First-principles data

We ran HSE06@PBE on GaAlO3 (space group Cm) and found that its calculated energy gap is 4.67 eV. In experiments on GaAlO3 (alloy, R-3c), the band gap is 6.45 eV (film, XPS energy-loss onset).
When Sc substituting for Ga in wurtzite GaAs (space group P63mc) (1 in 24) is calculated with r2SCANh, the calculated maximum gap around the Fermi energy is 1.647 eV and the calculated energy of the lowest unoccupied state relative to the highest occupied state is 1.647 eV. Experimentally, undoped GaAs (phase not stated) has a band gap of 1.43 eV (E0 gap).
When Bi4SeS (space group P-3m1) is calculated with PBE+D3(BJ), the electronic density of states near the Fermi level (within about 0.4 eV) is 0.415 states/eV per atom.
We ran PBEsol on a neutral As-on-Ga antisite in GaAl2As3 (space group C2/m) (30-atom cell, from the pure elements) and found that its ΔEf is 0.37 eV.
We ran PBE+D3 on C substituting for N (next to 3 Al and 1 In) in AlInN2 (space group R3m) (25% C) (remark: doubtful) and found that its net spin magnetic moment per cell is 0.278 μB and its largest local spin magnetic moment μ_spin is 0.196 μB.
We ran PBE on BaSrPt2Sb6 (space group Amm2) and found that its a is 7.490 Å, its lattice constant b is 7.474 Å, its unit cell dimension c is 10.09 Å, its mass per unit volume is 7.914 g/cm^3, its ⟨dNN⟩ is 2.876 Å and its minimum interatomic distance is 2.702 Å.
When a neutral Li antisite on the S site (Li_S) in Li2Sb2Se3S (space group P1) (32 atoms per supercell, pure elements as reference) is calculated with RPBE (remark: doubtful: it includes the strain energy of another functional's geometry), the ΔEf is 0.88 eV.
When the (10-10) surface of Zr3C2N (space group P6322) (4.9 Å film) is calculated with PBEsol, the E_vac − EF is 3.23 eV.
When a (110)-oriented cubic dirubidium selenide surface (film thickness 11.5 Å) is calculated with PBE+D3, the electron affinity (EA) is 1.77 eV.
We ran PBE on Li4H3O3Cl (space group P21/m) and found that its CBM effective mass is 0.61 m₀.
When substitutional As on the Sn site (As_Sn) in NaCl-type tin antimonide (1 of 16 replaced) is calculated with PET-OMAD-S (machine-learned potential), the substitutional energy is 0.30 eV.
We ran PBE on a (110)-oriented MgLuYAl surface (space group F-43m) (film thickness 5.1 Å) and found that its electronic density of states near the Fermi level (within about 0.2 eV) is 1.410 states/eV per atom.